CoB, film with its surfaces parallel to the (010) planes, ca. 11 Å thick, outermost boron exchanged for phosphorus; DFT (PBEsol); mean nearest-neighbour distance: 2.052 Å; distance between the outermost atomic planes: 11.01 Å; distance from a substituent to the closest unsubstituted atom of the slab: 2.266 Å
IrGa$_{3}$ in No. 136; RPBE (remark: doubtful: it includes the strain energy of another functional's geometry); E$_{f}$: -0.28 eV per atom; vs expt.: formation enthalpy = -165 kJ/mol (298 K, direct synthesis calorimetry)
ferroelectric orthorhombic ZrO$_{2}$, (100) facet, d$_{slab}$ = 7.9 Å; r2SCAN0; CBM depth below vacuum: 2.85 eV; vs expt.: ZrO2 (phase not stated): electron affinity = 2.4 eV
NaYF$_{4}$ in No. 166, (11-20) facet, d$_{slab}$ = 7.7 Å; HSEsol; ionisation energy: 9.06 eV
CaAlSi, film with its surfaces parallel to the (11-20) planes, slab thickness of about 10 Å, indexed in the ordered cell, Ca atoms nearest the surface replaced with Sr; r2SCAN meta-GGA; electron work function: 3.74 eV
WMoSSe3 in P3m1; optB88-vdW; theoretical maximum bandgap in the neighbourhood of the Fermi energy: 0.427 eV; theoretical E$_{gap}$ (HOMO-LUMO): 0.427 eV
Co$_{4}$Pt$_{2}$Ni in No. 12, (100) facet, d$_{slab}$ = 8.5 Å; optB88-vdW; electron work function: 4.91 eV
SnPtSe$_{4}$ in No. 12, free-standing 2D crystal, 2-layer; optB88-vdW; CBM depth below vacuum: 5.06 eV
MoSeS, free-standing 2D crystal; r2SCAN meta-GGA; electron work function: 5.59 eV
Sn2SeSO8, sheet; SevenNet-l3i5 (machine-learned potential); enthalpy of mixing from the two-dimensional end members SnSO$_{4}$ and SnSeO$_{4}$ of the same structure type: 1.257 meV/atom
IrSbS in No. 31, (100) facet, d$_{slab}$ = 7.7 Å; DFT-LDA; electron work function: 5.17 eV
ordered In$_{0.5}$Ga$_{1.5}$O$_{3}$ in No. 8, Si replacing Ga (site 2 of 3), 16.7% Si-doped; r2SCAN+rVV10; theoretical maximum bandgap in the neighbourhood of the Fermi energy: 2.534 eV; theoretical E$_{gap}$ (HOMO-LUMO): 0.000 eV; vs expt.: In0.5Ga1.5O3 (alloy): band gap = 4.55 eV (PLD film)
SnHfCdCuO6 in R3; r2SCAN+rVV10; theoretical electronic band gap: 0.00 eV
zinc-blende Si$_{0.5}$Ge$_{0.5}$; BLYP; volume per atom: 23.2 Å3/atom
Y$_{3}$ScIn$_{2}$N$_{6}$ in No. 47, neutral N interstitial, 24-atom cell, μ$_{i}$ = μ$_{i}$(pure element); DFT (PBEsol); formation energy E$_{f}$: 1.14 eV
ordered Mg$_{0.5}$Hg$_{0.5}$O in No. 5; HSE06 hybrid DFT; theoretical electronic band gap: 1.23 eV
B27 TiSi, (100) facet, d$_{slab}$ = 6.5 Å; PW91 (remark: doubtful); electron work function: 2.72 eV
CoAgAs$_{4}$ in No. 166, Ge replacing As (10-fold site), 25% Ge-doped; PBE+SOC; near-Fermi-level density of states (DOS, window half-width ≈ 0.4 eV): 0.519 states/eV per atom
Ag$_{5}$CuSn$_{2}$ in No. 25, neutral O at an interstitial site, 32-atom cell, μ$_{i}$ = μ$_{i}$(pure element); r2SCAN meta-GGA (remark: doubtful: it includes the strain energy of another functional's geometry); formation energy E$_{f}$: -0.38 eV
Bi2O2BrCl in Imma, Cd substituting for Bi (site 2 of 2), 1 in 8; SevenNet-0+D3(BJ) (machine-learned potential); substitution energy: 1.43 eV
TaWN$_{2}$ in No. 156, (11-20) facet, d$_{slab}$ = 4.6 Å; DFT (PBE); electron work function: 3.46 eV
ordered Hf$_{0.75}$Zr$_{0.25}$O$_{2}$ in No. 121, Cu replacing Hf (site 1 of 2), 1 out of 6; r2SCAN meta-GGA; lattice parameter along the a axis: 5.039 Å; c lattice constant: 10.38 Å; ⟨d$_{NN}$⟩ (dopant site, 4-fold coordination): 1.942 Å; relative change in mean atomic volume: -0.471 %
ScZnAlO$_{4}$ in No. 160, (11-20) facet, d$_{slab}$ = 4.9 Å; DFT (PBEsol); CBM depth below vacuum: 3.41 eV
Si2GeSn in R3m, Mg substituting for Sn, 1 in 7; PET-OMAD-S (machine-learned potential); substitution energy: 0.67 eV